When trigonal Te (P3121) (-1% biaxial strain in the (0001) plane) is calculated with HSE, the calculated electronic band gap is 0.51 eV. As measured, unstrained Te (P3221) has a band gap of 0.33 eV. We ran GGA-PBEsol on orthorhombic RhCo11 (Pmm2, #25) (at 10 GPa) and found that its calculated electronic band gap is 0.00 eV. We ran HSE06@PBE on monoclinic SrSnS2 (P2_1/c, #14) (on the lattice of BaSnS2) and found that its calculated electronic band gap is 1.82 eV. When GaN (+2% biaxial strain in the (0001) plane) is calculated with PBE+D3, the calculated electronic band gap is 1.50 eV. In experiments on unstrained GaN (hexagonal, P63mc), the band gap is 3.4 eV. When Ba2GaTaO6 (P4/mmm) is calculated with r²SCAN, the calculated electronic band gap is 1.58 eV. When matlockite-type SrFBr (-3% uniaxial strain along [110], other dimensions held) is calculated with PBE+D3(BJ), the calculated electronic band gap is 5.15 eV. We ran MS2 on rock-salt InN (Fm-3m) (remark: doubtful: the gap is so narrow that the bands may be crossed or inverted) and found that its calculated electronic band gap is 0.07 eV. Experiment gives InN (phase not stated) a band gap of 0.7 eV (298 K, low doping, approximate). When PbCdTe2 (P3m1) is calculated with HSE06@PBE (remark: doubtful: differences from other cells or methods may come from unequal k-meshes, smearings or other settings), the calculated electronic band gap is 0.94 eV. When wurtzite ZnS (P6_3mc, #186) (-2.4% biaxial strain in the (0001) plane, other dimensions held) is calculated with WC, the calculated electronic band gap is 2.49 eV. Experiment gives unstrained ZnS (2H, P63mc) a band gap of 3.91 eV (2 K, gap at Gamma). We ran GFN1-xTB (tight binding) on α-Si3N4 (+1% biaxial strain in the (0001) plane, other dimensions held) and found that its calculated electronic band gap is 4.95 eV. As measured, unstrained Si3N4 (P31c) has an optical gap of 5.6 eV (powder, diffuse reflectance edge). When tetragonal Cd5S2Se2Te (I-4m2, #119) (-4.5% uniaxial strain along [001]) is calculated with PBEsol+D3, the calculated electronic band gap is 0.76 eV. When rhombohedral CaGa2 (R-3m, #166) is calculated with GGA-PBEsol, the calculated electronic band gap is 0.00 eV. We ran GW (G₀W₀@PBE) on FeSi-type RuSi (P2_13, #198) (remark: doubtful: the step to a band edge, which was taken from another method's bands, may not hold here) and found that its calculated electronic band gap is 0.32 eV. As measured, it has a band gap of 0.31 eV (activated resistivity). We ran rev-vdW-DF2 on TiTaAlC (P-3m1) and found that its calculated electronic band gap is 0.00 eV. When tetragonal V3PdHg8 (P4/mmm, #123) (on the lattice of V3PdZn8) is calculated with optB86b-vdW, the calculated electronic band gap is 0.00 eV. We ran GGA-PBE on a sheet of ordered GeS0.5Se0.5 (remark: doubtful: it relaxed to a cell whose proportions differ from the given one's by over 8%) and found that its calculated electronic band gap is 1.47 eV. When rhombohedral Cs2TeCl3I3 (R3m, #160) is calculated with PBE0@PBE, the calculated electronic band gap is 3.17 eV. When rhombohedral ordered Sn0.2Si0.8C (R3m, #160) is calculated with revPBE+D3(BJ), the calculated electronic band gap is 1.07 eV. When tetragonal PrNi2Sb2 (I4/mmm, #139) (at 1.5 GPa) is calculated with r²SCAN (remark: not the ground state), the calculated electronic band gap is 0.00 eV. When rhombohedral Ga5PAs2Sb2 (R3m, #160) (at 4.5 GPa) is calculated with GGA-PBEsol, the calculated electronic band gap is 0.00 eV. When a sheet of GeBi2STe3 is calculated with LDA, the calculated electronic band gap is 0.29 eV. We ran PBE+D3(BJ) on trigonal ordered In0.5Ga0.5S (P-3m1, #164) (+1.5% biaxial strain in the (0001) plane, other dimensions held) and found that its calculated electronic band gap is 0.77 eV. When tetragonal BaPbHf2O6 (P4/mmm, #123) is calculated with vdW-DF-cx, the calculated electronic band gap is 3.25 eV. We ran HSE06@PBE on demicheleite-(Cl) (BiSCl) (Pnma) (-3% uniaxial strain along [010]) and found that its calculated electronic band gap is 2.54 eV. Experimentally, unstrained BiSCl (SbSI type, Pnma) has a band gap of 1.89 eV.